At the PBE+D3(BJ) level, Sb_Nb in WNbS3Te (P3m1) (site fraction 1/4) shows a length of lattice vector a of 3.246 angstrom, a lattice constant c of 12.99 angstrom, an average of the 3 shortest interatomic distances from the doping site of 2.481 angstrom and a ΔV/V (per-atom volumes) of 2.909 %.
At the GGA-PBE level, ordered CdS0.6Se0.4 (Cm) shows a length of lattice vector a of 14.15 angstrom, a cell parameter along the b axis of 4.266 angstrom, a lattice constant c of 10.45 angstrom, a density of 4.939 g cm⁻³, an average nearest-neighbor distance of 2.589 angstrom and a lattice angle β of the conventional cell of 119.6 degrees.
According to GGA-PBEsol, lithium zinc niobate (P4_122) has a length of lattice vector a of 6.064 angstrom and a lattice constant c of 8.347 angstrom. When it is measured, a = 6.082, c = 8.382 Å (293 K, diffraction).
At the r²SCAN level, BaPd2As2 (P4/mmm) shows a length of lattice vector a of 4.375 angstrom and a lattice constant c of 5.815 angstrom. In the lab, BaPd2As2 (P4/mmm) shows a = 4.346, c = 5.758 Å (CeMg2Si2 type).
At the GGA-PBEsol level, Hf_Zr in Zr2CN (R-3m) (site fraction 1/14) shows a length of lattice vector a of 3.260 angstrom, a lattice constant c of 15.98 angstrom, an average of the 6 shortest interatomic distances from the doping site of 2.285 angstrom and a ΔV/V (per-atom volumes) of -0.292 %.
At the GGA-PBEsol level, GaAl3N4 (P3m1) shows a length of lattice vector a of 3.130 angstrom, a lattice constant c of 10.08 angstrom, a density of 4.013 g cm⁻³, an average nearest-neighbor distance of 1.902 angstrom and a mean interatomic distance between gallium and its 4 nearest neighbouring atoms of 1.934 angstrom.
According to GGA-PBEsol, a (100) film of Fe2Co4Ni (about 10 Å thick (on the ordered crystal's own axes)) has a length of lattice vector a of 2.483 angstrom, a cell parameter along the b axis of 6.046 angstrom, an average nearest-neighbor distance of 2.411 angstrom and a distance between the outermost atomic planes of 9.038 angstrom.
At the GGA-PBE level, tetragonal dimanganese arsenide shows a length of lattice vector a of 3.609 angstrom and a lattice constant c of 6.320 angstrom. When Mn2As (P4/nmm) is measured, a = 3.769, c = 6.278 Å.